formula; space group; system; functional; result; expt.
Zr2CeO6; Pca2_1, no. 29; -; GGA-PBEsol; calculated band gap 1.83 eV; -
CaAgBi; Pnma; -; a learned potential, quasi-harmonic to first order, on a structure that the potential relaxed and DFT didn't; "mean linear thermal expansion at 300 K by a learned potential 19.6 10⁻⁶/K; mean Grüneisen parameter at 300 K by a learned potential 1.91; thermal pressure coefficient at 300 K by a learned potential 2.97 MPa/K; thermal expansion along a at 300 K by a learned potential 19.6 10⁻⁶/K; thermal expansion along b at 300 K by a learned potential 34.3 10⁻⁶/K; thermal expansion along c at 300 K by a learned potential 4.8 10⁻⁶/K"; -
Ir2CaSi2; I4/mmm, no. 139; wavelength: 532, thickness: 10; GGA-PBEsol; "chroma C* 13; share of sunlight that a flat surface absorbs 48 %; transmittance of daylight through a film 10 nm thick 29 %; width of the hyperbolic range of photon energy 0.00 eV; contrast of the reflectance between polarisations at 532 nm 17 points"; -
zircon-type LuPO4; -; -; PBEsol, at 300 K with vibrations; volume at 300 K with vibrations by PBEsol 11.51 Å³ per atom; volume = 11.45 Å³/atom (diffraction)
WSi; P2_13, no. 198; -; GGA-PBEsol; calculated band gap 0.00 eV; -
MoZnBa2O6; Fm-3m, no. 225; -; HSE; "calculated least direct gap 3.79 eV; density 6.65 g/cm³; energy above competing phases 11 meV/atom"; -
PdSbAs; P2_13, no. 198; -; r²SCAN; formation energy -0.33 eV per atom; -
RbScS2O8; P-3, no. 147; -; r²SCAN; formation energy -2.22 eV per atom; -
anti-K2NiF4-type Bi2Ba4O; -; -; HSE; "calculated least direct gap 1.08 eV; density 6.24 g/cm³; energy above competing phases 6 meV/atom"; -
In2Sr; P6_3/mmc, no. 194; compare: elements; BEEF-vdW; "formation energy in BEEF-vdW -0.441 eV per atom; spread of the formation energy over BEEF-vdW's ensemble 0.101 eV per atom"; -
Bi3AgO4I2; Amm2, no. 38; -; HSE; calculated band gap 2.35 eV; -
AlScO3; R3c, no. 161; -; DD-r2SCANH; excess of the least direct gap over the band gap by DD-r2SCANH 0.16 eV; -
WTeO6; R-3, no. 148; -; r²SCAN; mean electron effective mass 0.63 electron masses; -
Y2GeI2; R-3m, no. 166; -; HSE06+D3; net magnetic moment 0.00 μB per atom; -
PtLi2P; R3m, no. 160; -; r²SCAN; "width of the hyperbolic range of photon energy 0.81 eV; chroma C* 14; lightness L* 75; redness a* 3; yellowness b* 13; least plasma energy over polarisations 1.37 eV"; -
Pb2GeCl6; P2_12_12_1, no. 19; -; r2SCAN+rVV10; volume 25.5 Å³ per atom; -
Mg3Ga4S9; P-3m1; -; r2SCAN+rVV10; "density 3.29 g/cm³; energy above competing phases 9 meV/atom; cohesive energy 3.98 eV/atom"; -
AuBiO2; Cmcm, no. 63; -; r2SCAN, averaged at 300 K; mean hole mass 1.05 mₑ; -
Ba3Sr2Ge3; Fmm2; -; r²SCAN; "spin polarisation of the current, negative for the minority spin 0.0 %; lowest plasma frequency of any direction 0.62 eV; highest plasma frequency of any direction 0.93 eV; resistivity times mean free path 240.7 10⁻¹⁶ Ω m²; resistivity times mean free path, along the best axis 176.7 10⁻¹⁶ Ω m²; resistivity times mean free path, along the worst axis 374.0 10⁻¹⁶ Ω m²"; -
Li2Be2SbAs; P-4m2; -; HSE; "calculated least direct gap 1.77 eV; calculated band gap with spin-orbit coupling 1.59 eV"; -
Lu2O2Te; I4/mmm, no. 139; -; HSE; calculated least direct gap 2.88 eV; -
2H-NbLiS2; -; -; an independent-particle absorption spectrum (r2SCAN+rVV10, shifted to HSE06's gap); "electronic permittivity by independent particles 11.23; spread of the onset of absorption between polarisations 0.24 eV; calculated height of the onset of absorption above the band gap 0.85 eV"; -
Rh2Y3B14; P2/m, no. 10; -; PBEsol, quasi-harmonic to first order; "mean linear thermal expansion at 300 K by PBEsol 6.8 10⁻⁶/K; mean linear thermal expansion from 300 to 1000 K by PBEsol 8.5 10⁻⁶/K; mean Grüneisen parameter at 300 K by PBEsol 1.49; thermal pressure coefficient at 300 K by PBEsol 3.96 MPa/K"; -
YN3H6; P6_3/m, no. 176; -; HSE; calculated least direct gap 4.17 eV; -